compound  space group  system  method  remark  result  experiment
TaNi5  Cmmm  (131) surface, no spin  r2SCAN+rVV10  -  work function Φ 5.1 eV  -
molybdenum nickel silicide Mo₁₁NiSi₂₄  P1  (011)-oriented surface, ISPIN = 1  r²SCAN  -  specific surface energy 1.8 J m⁻²  -
tantalum nickel boride Ta₄NiB  P4/nbm  (001)-oriented surface, ISPIN = 1  r²SCAN  -  specific surface energy 2.9 J m⁻²  -
LaGeBO₅ stillwellite  P3₁  -  an estimate of Ce³⁺'s light (PBEsol ΔSCF and a learned potential's force constants, scaled to measurement)  -  estimated E_em (Ce³⁺, 5d→4f) 3.63 eV  -
barite-type BaCrO₄  -  -  r²SCAN  -  O vacancy formation energy E_vac at the surface 3.49 eV  -
TiAl2  Cmmm  (131) surface  r²SCAN  on (131), O next to Al and Ti, H to Ti  E_ads(dissociated H₂O, adjacent fragments, r2SCAN) -2.30 eV  -
Nd₃B₂N₄  Immm  (101)-oriented surface  GGA-PBEsol  -  specific surface energy 1.6 J m⁻²  -
Cu2MgSnS4  I-4  -  HSE  -  calculated bandgap energy 1.5 eV  Cu2MgSnS4 (I-4): band gap = 1.55 eV (film, optical absorption)
Ga₂SeS₂  I4₁md  (110)-oriented surface  r2SCAN+rVV10  -  specific surface energy 0.5 J m⁻²  -
InSbSi₂Te₆  P312  -  r2SCAN+rVV10  -  ΔE_f -0.2 eV/atom  -
Ta-W compound Ta₅W₃  P4/mmm  -  r²SCAN  -  ΔE_f -0.1 eV/atom  -
CsHgSbSe₃  Cmc2₁  (130)-oriented surface  r2SCAN+rVV10  -  specific surface energy 0.3 J m⁻²  -
Cu-Au compound CuAu₈  I4/mmm  V_Cu× center  r²SCAN  -  change in total cell magnetization due to one vacancy 0.00 μ_B  -
copper beryllium gallium sulfide CuBe₂GaS₄  I4̄  elements: metals  HSE  -  lowest antisite pair formation energy 0.43 eV  -
scheelite-type KTcO4  I41/a  -  r2SCAN+rVV10  -  shear modulus 15 GPa; Young's modulus of elasticity 38 GPa  -
Ba-Sn compound Ba₂Sn  Pnma  (100)-oriented surface  r2SCAN+rVV10  -  specific surface energy 0.6 J m⁻²  -
Hf-Ir compound Hf₃Ir  I4̄2m  -  r²SCAN  the magnetic order is undecided  maximum local magnetic moment 0.09 μ_B; spontaneous magnetization 0.03 T; abs(P(E_F)) 6 %; lowest energy among non-FM spin configurations, referenced to FM 3 meV per magnetic atom  -
Y7Al24CrO48  C2  -  HSEsol  -  mass density 4.19 g/cm^3; signed distance to the hull of all other phases (positive above) 71 meV atom⁻¹  -
W-Mo compound W₂Mo  Fmmm  (001)-oriented surface  r²SCAN  -  adsorption energy E_ads of F at the r2SCAN level -1.44 eV  -
B2 TiRu  Pm3̄m  -  r²SCAN  -  bulk modulus 231 GPa  -
Sc-Rh-Zn compound Sc₃RhZn₂  Cmmm  V_Zn× center  r2SCAN with the RPA's correction  -  formation energy of a neutral Zn vacancy including the random phase approximation correction 1.68 eV  -
La-Pd-Cu compound La₃PdCu₃  Imm2  -  r²SCAN  the magnetic order is undecided  maximum local magnetic moment 0.10 μ_B; spontaneous magnetization 0.04 T; abs(P(E_F)) 5 %; lowest energy among non-FM spin configurations, referenced to FM 3 meV per magnetic atom  -
Hf-Ni-Ga compound Hf₂NiGa₃  Cm  (201̄)-oriented surface  r²SCAN  on the first side of (20−1), C next to Ga, Hf and Ni, O to Ga and Hf  E_ads(dissociated CO, adjacent fragments, r2SCAN) -3.53 eV  -
Na-Sr compound NaSr₂  I4/mmm  -  r²SCAN  -  ΔE_f 0.0 eV/atom  -
nickel aluminum germanide Ni₆AlGe  P4/mmm  (112)-oriented surface  r²SCAN  -  work function Φ 4.8 eV  -
LiBC  P6₃/mmc  -  r2SCAN+rVV10  -  shear modulus 142 GPa; Young's modulus of elasticity 328 GPa  -
Mg2Mn3O7  P-1  (010) surface  r²SCAN  -  E_vac − E_VBM 5.0 eV  -
Ta5GaSn2  I4/mcm  -  r²SCAN  −0.89 eV on another face  adsorption energy E_ads of H at the r2SCAN level -1.392 eV  -
olivine-type Ca₂GeO₄  -  -  HSE  -  calculated E_g^dir 5.60 eV  -
scandium iron silicide Sc₃Fe₂Si₃  Cmcm  -  r²SCAN  -  E_surf for the lowest-energy termination of the most easily formed face 1.32 J m⁻²  -
hafnium nitride Hf₆N₅  C2/m  Beᵢ center  r²SCAN  -  binding energy for single-Be insertion -1.02 eV; ΔV on adding one Be atom 7.7 Å^3; difference in total cell magnetic moment (with minus without one interstitial Be atom) 0.00 μ_B  -
Mg-Ag-Al compound MgAg₆Al₃  P2₁/m  -  r²SCAN  -  volume 17 Å³/atom  -